crystal & symmetry & functional & calculated bandgap energy [eV] & measured \\
\hline
Tl$_2$ZrO$_3$ & Pnma & HSE & 2.64 & - \\
C54 titanium disilicide & Fddd & r²SCAN & 0.00 & band gap 0 eV (a metal, no gap) \\
K3AlO3 & C2/m & DD-RSH-CAM & 7.01 & - \\
Ca2Sn3O8 & C2/m & HSE & 4.32 & - \\
YSc3O6 & P21/m & r²SCAN & 3.19 & - \\
YTe$_2$ & P4/nmm & r2SCAN+rVV10 & 0.00 & - \\
Cu$_2$AlBSe$_4$ & I-4 & DD-r2SCANH with spin-orbit coupling & 2.69 & - \\
Mg2TaN3 & Cmc21 & HSE & 4.17 & - \\
Ba$_3$Ta$_2$O$_8$ & R-3m & G0W0 with spin-orbit coupling & 6.72 & - \\
barium indium niobate (Ba$_2$InNbO$_6$) & Fm-3m & HSE & 5.12 & - \\
HfCuGeAs & P4/nmm & r²SCAN & 0.00 & - \\
barium zirconium borate (BaZr(BO$_3$)$_2$) & R-3c & evGW0 & 7.53 & - \\